DFT results

Formula  Symmetry  Case  Method  Remark  Calculated E<sub>gap</sub> [eV]  measured
ordered MgNi<sub>2</sub>As<sub>0.5</sub>P<sub>1.5</sub>  #38  +5.4% shear strain between [100] and [001]  r²SCAN  -  0.00  -
Hg4SSe2Te  P4/mmm  on the lattice of Pb4SSe2Te  HSE06  -  0.00  -
BaZn2GeGa  I4mm  -  LDA (VWN)  -  0.00  -
orthorhombic SiS<sub>2</sub>  #72  -1% uniaxial strain along [100]  HSE06+D3  doubtful: the k-points may have missed a band edge, or a crossing of bands  4.03  -
Hf<sub>3</sub>ZrCN<sub>3</sub>  #123  -  BEEF-vdW  -  0.00  -
gamma-Sr<sub>2</sub>GeSe<sub>4</sub>  -  -  HSE06  -  2.75  band gap 2.0 eV (optical)
TiBiS<sub>2</sub>  #187  +5.4% shear strain between [11-20] and [0001]  PBEsol+DMFT  -  0.00  -
Ge<sub>5</sub>C  #4  -  HISS  doubtful: it relaxed to a cell whose proportions differ from the given one's by over 8%  0.00  -
ZrSeH<sub>2</sub>  #160  on the lattice of ZrSH2  r²SCAN  -  0.55  -
BaO<sub>2</sub>  #225  -  HSE06  doubtful: the run may have ended in a false, metastable or unconverged electronic or spin state  0.00  -
ordered Cs<sub>1.5</sub>Rb<sub>0.5</sub>NaAs  #156  -  HSE06  -  0.73  -
BeGeP2  I-42d  -  HSE06  -  1.64  -
HfNbGe<sub>2</sub>  #44  on the lattice of HfMoGe2  HSE06  -  0.00  -
WTe<sub>2</sub>  #187  -  CAM-B3LYP  -  3.57  WTe2 (1T'): band gap 0.06 eV (monolayer, film, epitaxial, approximate, spin-orbit gap, STS and ARPES)
ordered InAs<sub>0.5</sub>Sb<sub>0.5</sub>  #122  -  HSE06  -  0.28  InAs0.5Sb0.5 (alloy, zinc blende, F-43m): band gap 0.11 eV (film, 5 K, magneto-infrared transmission)
Sc<sub>3</sub>NiGa<sub>2</sub>Al<sub>3</sub>  #189  -  HSE06  -  0.00  -